DFT results

Within PBEsol, Mg2ZnO3 (space group P3m1, #156) (ε_biax = -0.8% in the (0001) plane) is found to have an average volume per atom of 11.8 Å^3/atom.

Within PET-OMat-S (machine-learned potential), Nb4VC2N3 (space group Cm, #8) (ε_biax = -3% in the (001) plane) is found to have an average volume per atom of 10.4 Å^3/atom.

YSbTe4 (space group P-6m2, #187) (P = 1.5 GPa) was studied in SevenNet-0 (machine-learned potential), where its average volume per atom equals 33.1 Å^3/atom.

Experiment gives PtBi (P63/mmc) at ambient pressure a volume of 22.13 Å³/atom (diffraction). NiAs-type platinum monobismuthide (space group P63/mmc, #194) (P = 1.5 GPa) was studied in PET-OMAD-S (machine-learned potential), where its average volume per atom equals 22.3 Å^3/atom.

Within PBEsol, ScInN2 (space group P4/mmm) (-1.5% uniaxial strain along [001]) is found to have an average volume per atom of 11.8 Å^3/atom.

Within PET-MAD-S 1.6+D3(BJ) (machine-learned potential), HfZr3O8 (space group P-4m2) is found to have an average volume per atom of 11.1 Å^3/atom.

Measurements on CrMnO4 (Cmcm) find a volume of 12.84 Å³/atom (298 K, diffraction). Within PET-OMat-S (machine-learned potential), CrMnO4 (space group Cmmm, #65) is found to have an average volume per atom of 9.8 Å^3/atom.

ordered Ga0.75Al0.25Sb (space group R3m, #160) was studied in PBE, where its average volume per atom equals 30.1 Å^3/atom.

ordered Si0.5Sn0.5 (space group I-4m2, #119) (P = 2 GPa) was studied in CHGNet 0.3.0 (machine-learned potential), where its average volume per atom equals 21.7 Å^3/atom.

Within PET-OMAD-S (machine-learned potential), HfTiZr2O8 (space group Immm, #71) is found to have an average volume per atom of 12.0 Å^3/atom.

Within PBE, TaWCo3Cu (space group R3m) (+1% biaxial strain in the (0001) plane) is found to have an average volume per atom of 12.8 Å^3/atom.

Within rev-vdW-DF2, GeSi6C7 (space group R3m, #160) is found to have an average volume per atom of 11.2 Å^3/atom.

Within PBE, MnFeNi2 (space group C2/m) (remark: not the ground state) is found to have an average volume per atom of 11.3 Å^3/atom.

Within PET-OMat-S (machine-learned potential), Cs2BaHfS4 (space group P-3m1, #164) is found to have an average volume per atom of 31.2 Å^3/atom.

Measurements on unstrained Si3N4 (P31c) find a volume of 10.49 Å³/atom (diffraction). α-Si3N4 (space group P31c) (-1.2% uniaxial strain along [0001]) was studied in PBE, where its average volume per atom equals 10.6 Å^3/atom.

Within SevenNet-0 (machine-learned potential), Li2VNbO6 (space group R3, #146) is found to have an average volume per atom of 10.5 Å^3/atom.